formula & space group & system & method & remark & calculated VBM–CBM gap [eV] & experimental value \\
\hline
CaAl2Si2-type BaMg2As2 & P-3m1 & - & PBE & - & 1.12 & - \\
MgAl₃ & #65 & -3% (001) biaxial strain & r2SCAN & - & 0.00 & - \\
Ge₂N₂O & #36 & - & GW (G0W0@PBE) & - & 4.64 & - \\
ordered Cd₀.₄Zn₀.₆S₀.₈Se₀.₂ & #160 & (0001) biaxial strain, ε_∥ = -3.6%, ε_⊥ = 0 & SCAN & - & 1.23 & - \\
ZnGaAlSe₄ & #82 & - & PBEsol & - & 1.88 & - \\
TiTaSi₄ & #22 & +2% (010) biaxial strain & MS2 & - & 0.00 & - \\
ZrTi₂GeO₈ & #8 & sheared by +3% between the [100] and [010] axes & LDA & - & 2.52 & - \\
ordered Sn₀.₂₅Si₀.₇₅ & #115 & (110) biaxial strain, ε_∥ = +2%, ε_⊥ = 0 & GW (G0W0@PBE) & - & 0.53 & - \\
α-quartz silicon(IV) oxide & #152 & - & HSE06 & - & 7.67 & band gap 8.9 eV (hexagonal, direct) \\
WMoSe4 & - & sheet, +1% biaxial strain in its plane & HSE03 & - & 1.83 & - \\
ordered In₁.₅Al₀.₅O₃ & #146 & - & optB86b-vdW & - & 1.63 & - \\
ordered ZrS₀.₅Se₁.₅ & - & freestanding sheet & PBEsol & - & 0.80 & - \\
zinc-blende aluminium arsenide & #216 & - & HSE06 & - & 2.25 & band gap 2.16 eV (298 K) \\
RuAl₂ & #139 & - & revPBE & - & 0.00 & RuAl2 (Fddd): band gap 0.3 eV (polycrystal, 95% dense, Arrhenius fit of resistivity above 500 K) \\
In2SeS & P3m1 & - & HSE06 & - & 1.33 & - \\
TiRuO₃ & #161 & - & LDA & - & 0.38 & - \\
ordered Si₀.₅Ge₀.₅ & #186 & - & GW (G0W0@PBE) & doubtful: the step to a band edge, which was taken from another method's bands, may not hold here & 0.76 & Si0.5Ge0.5 (alloy, amorphous): optical gap 1.45 eV (film, hydrogenated a-Si,Ge:H, about 50 at.% Ge, glow discharge, Tauc plot) \\
theta-dinickel silicide & - & pressure: 15 GPa & PBEsol & - & 0.00 & Ni2Si (Pnma) at ambient pressure: band gap 0 eV (metallic, no gap) \\
Zr₁₁VO₂₄ & #25 & +1% (001) biaxial strain & PBE & - & 0.29 & - \\
ordered Ba₀.₅Sr₀.₅TiO₃ & #225 & +1.5% (001) biaxial strain & PBE0 & - & 3.85 & Ba0.5Sr0.5TiO3 (alloy, Pm-3m): optical gap 3.05 eV (film, spin-coated at 5500 rpm on Si, annealed at 850 C, Tauc plot from reflectance) \\
Zr2NbN3 & Immm & - & PBEsol & - & 0.00 & - \\
Cd₂MnTe₃ & #8 & under uniaxial strain of +1% in the [010] direction & LDA & - & 1.15 & - \\
InGaAl2O6 & Cm & -1.5% biaxial strain in the (100) plane & PBE & - & 2.67 & - \\
Sn₂CGe & #187 & - & r2SCAN & - & 0.00 & - \\
ordered Sn₀.₇₅Ge₀.₂₅O & #4 & -1% (010) biaxial strain & HSE06@PBE & - & 2.18 & - \\
In₆WO₁₂ & #148 & - & HSE06@PBE & - & 3.58 & - \\
SnPbSSe & #156 & - & LDA (VWN) & - & 0.60 & - \\
Be5Zn & P6/mmm & on the lattice of Be5Sc & PBE & - & 0.00 & - \\
ordered Zr₀.₅Ti₀.₅O₂ & #115 & - & LAK & - & 2.95 & Zr0.5Ti0.5O2 (alloy, Pbcn): band gap 3.65 eV (diffuse reflectance at room temperature) \\
MnTi₂SnO₆ & #146 & +1% (0001) biaxial strain & PBEsol & - & 1.41 & - \\
silicon(IV) selenide (SiSe₂) & #152 & +0.5% (0001) biaxial strain & MS2 & - & 1.93 & unstrained SiSe2 (phase not stated): band gap 2.4 eV \\
8H-zinc monosulfide & - & +2% (0001) biaxial strain & HSE06@PBE & - & 3.17 & unstrained ZnS (8H, P63mc): band gap 3.83 eV \\